First-principles data

Crystal & Symmetry & Case & Theory & Remark & Volume [Å³ per atom] & experiment \\
\hline
LaLiCu₂Ni₂ & P3̄m1 & - & DFT-r2SCAN & - & 15.7 & - \\
Au₂ZnSnS₄ & I4̄2m & - & PET-MAD-S 1.6 (machine-learned potential) & - & 22.4 & - \\
WFe2Ni & P4/mmm & -1.6% biaxial strain in the (001) plane & DFT (LDA) & doubtful & 10.9 & - \\
Ba₃Mn₂FeO₉ & P3m1 & - & MACE-MPA-0 (machine-learned potential) & doubtful & 13.0 & - \\
YInTeSe & R3m & - & DFT-PBEsol & - & 29.6 & - \\
CCl₃F₃Si & C2/m & - & r2SCAN+D3(BJ)-ATM & - & 20.9 & volume = 21.24 Å³/atom (diffraction) \\
InGa2Sc3N6 & Amm2 & - & DFT-PBEsol & - & 12.7 & - \\
Nb2CoZn & P4/mmm & - & r2SCAN+rVV10 & - & 14.7 & - \\
MgZr₃N₄ & I4/mmm & - & WC & - & 11.6 & - \\
Sr₂Ca₄SeTe₅ & C2/m & +1% strain applied along the [010] axis & DFT-r2SCAN & - & 33.3 & - \\
Ta₃WSi₂C₆ & P3m1 & - & DFT-r2SCAN & - & 12.7 & - \\
Gd3O & P6322 & - & DFT-r2SCAN & - & 24.1 & - \\
anti-CdCl2-type diyttrium carbide & - & +0.75% (101̄0) biaxial strain & DFT-r2SCAN & - & 23.4 & unstrained Y2C (R-3m): volume = 22.71 Å³/atom (diffraction) \\
ScCuAlSn & Pmmm & - & DFT-r2SCAN & - & 17.8 & - \\
CdI2 & R-3m & - & HSE06+D3(BJ) & - & 34.1 & CdI2 (P3m1): volume = 35.48 Å³/atom (diffraction) \\
AlGaN2 & P3m1 & +2.4% uniaxial strain along [0001] & MACE-MPA-0+D3(BJ) (machine-learned potential) & - & 11.1 & - \\
PdAu₂ & Cmmm & - & PET-OMat-S (machine-learned potential) & - & 17.0 & - \\
scandium(III) sulfide & Fddd & +1.6% strain applied along the [001] axis & DFT-r2SCAN & - & 21.5 & - \\
C₄Cl₄S₃ & P1̄ & - & DFT (LDA) & - & 18.1 & volume = 21.18 Å³/atom (180 K, diffraction) \\
TiAu₂ & I4/mmm & +0.75% (110) biaxial strain & MACE-MPA-0 (machine-learned potential) & - & 17.4 & unstrained TiAu2 (I4/mmm): volume = 16.74 Å³/atom (diffraction) \\
GaBN2 & P3m1 & -2% biaxial strain in the (0001) plane & DFT-PBEsol & - & 8.3 & - \\
Ca₂TiBiO₆ & R3 & - & MACE-MPA-0 (machine-learned potential) & - & 13.9 & - \\
Hf₃Zr₂In₃ & Immm & - & DFT-HSE06 & - & 22.0 & - \\
Ir₄Sb₄TeS₃ & R3 & - & MACE-MPA-0+D3(BJ) (machine-learned potential) & - & 19.4 & - \\